## ZrPSe (space group I4/mmm)
r2SCAN+rVV10 results
cell volume per atom: 18.3 Å3/atom

## low-pressure Mg3BN3
r²SCAN results
total magnetic moment per atom: 0.00 μB per atom

## Si: the Si(001) surface with 2 F and 1 Si added, structure c36c48
Our DFT code (PBEsol) results
relative energy (starting structure = 0): -2.36 eV

## ThIr3B2 (thorium iridium boride) (space group P6/mmm)
LDA results
theoretical E_g: 0.00 eV
experiment: band gap = 0 eV (a metal, no gap)

## F–Si–(μ-O)–Si(O)–H dimer configuration with −1% applied strain
GGA-PBE results
destabilization energy from strain and crowding: 0.79 eV per dimer
IE: 5.53 eV

## 3C-C (thickness 20 µm, doping 2e15 cm⁻³)
PBE bands corrected to HSE06 with PBE electron-phonon scattering, in energy-diffusion and device equations results
electrical breakdown voltage: 3640 V
maximum electric field at breakdown: 2.45 MV/cm

## alpha-LiGaO2 (space group R-3m)
DD-r2SCANH with spin-orbit coupling results
theoretical E_g: 7.60 eV
experiment: LiGaO2 (Pna21): band gap = 5.2 eV

## ScO(OH) (space group Pnma)
r2SCAN+rVV10 results
heat of formation: -2.85 eV per atom
experiment: ScO(OH) (orthorhombic): formation enthalpy = -1093.3 kJ/mol (298 K)

## CaY2CF4 (space group P-3m1)
r²SCAN results
total magnetic moment per atom: 0.00 μB per atom

## SnSe:Li ([Li] = 10^19 cm⁻³, growth temperature 500 °C, anion share 1)
VASP (PBEsol) results
log₁₀(p/cm⁻³): 20.11
thermal ionisation energy of the acceptor: 0.00087 eV
log10 concentration at the solubility limit (at./cm³): 20.44
supersaturation in energy terms: -0.311 eV

## rock-salt RbCl (space group Fm-3m)
r2SCAN+rVV10 results
ρ: 2.86 g/cm^3
ΔE vs. competing phases: -352 meV/atom
energy of cohesion: 3.35 eV per atom
experiment: density = 2.76 g/cm³ (cubic, 298 K), cohesive energy = 3.17 eV per atom (NaCl structure)

## RbBiF4 (space group P4/mmm)
PET-MAD, harmonic (on a structure that the potential relaxed and DFT didn't) results
lowest Γ-point optical phonon frequency from a machine-learned potential (negative if imaginary): -15 cm-1
highest zone-centre mode wavenumber from an ML force field neglecting LO/TO splitting: 369 cm-1
phonon ω_min over cell-doubling q (ML potential, < 0 if imaginary): -26 cm-1
largest imaginary phonon frequency from a machine-learning potential (given as negative, 0 if none): -26 cm-1
phonon ω_max (MLIP): 416 cm-1

## 1T-Gd2CBr2
r2SCAN+rVV10 results
area-normalized exfoliation energy: 14.7 meV/Å^2

## K6CuAsO2 (space group C2/m)
r2SCAN+rVV10 results
ρ: 2.61 g/cm^3
ΔE vs. competing phases: 13 meV/atom
energy of cohesion: 2.75 eV per atom

## (0001) hcp Zn surface (space group P63/mmc)
r²SCAN results
E_surf: 0.39 J m-2
experiment: surface energy = 0.575 J/m² (hcp, single crystal, (0001) face, cleavage)

## KCd2IO6 (space group R3)
HSE results
theoretical minimum vertical gap between the valence and conduction bands: 3.03 eV

## Rb2SnO2 (space group P21/c)
r2SCAN+rVV10 results
ρ: 4.42 g/cm^3
ΔE vs. competing phases: 36 meV/atom
energy of cohesion: 3.70 eV per atom

## HgCd2F6 (mercury cadmium fluoride) (space group Immm)
r2SCAN+rVV10 results
heat of formation: -2.24 eV per atom

## (10-17) 6R-PbI2 surface
r2SCAN+rVV10 results
E_surf: 0.20 J m-2

## (100) rocksalt ThN surface
GGA-PBE results
E_vac − E_F: 2.03 eV
experiment: ThN (Fm-3m): work function = 3.1 eV

## Sr2ZnF6 (strontium zinc fluoride) (space group Ccce)
r²SCAN results
heat of formation: -3.67 eV per atom

## ReMn2Ir3 (space group P4/mmm)
r²SCAN results
heat of formation: -0.39 eV per atom

## YBiO4 (space group P2/c)
r2SCAN+rVV10 results
total magnetic moment per atom: 0.00 μB per atom

## KTh3As4 (potassium thorium arsenide) (space group R-3m), compare: mixture
BEEF-vdW results
BEEF-vdW formation energy: -1.170 eV per atom
σ(ΔE_f) over the BEEF-vdW ensemble: 0.169 eV per atom
ensemble spread of the energy of decomposition into competing phases: 54 meV/atom
fraction of the ensemble in which it is lower in energy than the mixture of competing phases: 50 %

## La5Si3 (lanthanum silicide) (space group I4/mcm)
GGA-PBE results
cell volume per atom: 27.9 Å3/atom
experiment: volume = 28.05 Å³/atom (diffraction)

## NbN on 1.4 nm HfO2 and 0.8 nm SiO2, oxygen plane with 1 C and 2 N, contact plane with 4 Hf, second plane with 4 C
GGA-PBEsol results
W_sep: 8.24 J m-2

## CeRh3B2 (cerium rhodium boride) (space group P6/mmm)
GGA-PBE results
highest magnetic moment on any atom: 0.63 μ_B
saturation magnetization: 0.10 T
magnitude of the spin polarization at the Fermi level: 44 %
magnetic energy difference ΔE = E_other − E_FM (lowest-energy other order): 2 meV per magnetic atom
experiment: ordered moment = 0.56 μB (CeCo3B2 type, for Ce, localized Ce 4f contribution only, polarized neutron diffraction), saturation moment per atom = 0.0633 μB (ground state)

## SrEuO2 (space group R-3m)
r²SCAN results
heat of formation: -2.98 eV per atom

## ScO (scandium oxide) (space group Fm-3m), (100)-oriented surface
GGA-PBE results
E_surf: 0.88 J m-2

## WNiSi (tungsten nickel silicide) (space group Cmcm)
r²SCAN results
total magnetic moment per atom: 0.00 μB per atom

## ZnAl2Se2S2 (space group P-4m2)
r2SCAN+rVV10 results
total magnetic moment per atom: 0.00 μB per atom

## SnS2 (tin sulfide) (space group P42/nmc)
HSE06+D3 results
theoretical minimum vertical gap between the valence and conduction bands: 2.09 eV
ρ: 4.08 g/cm^3
ΔE vs. competing phases: 108 meV/atom
experiment: SnS2 (P-3m1): smallest direct gap = 2.88 eV (optical measurement); SnS2 (berndtite, P-3m1): density = 4.5 g/cm³ (synthetic)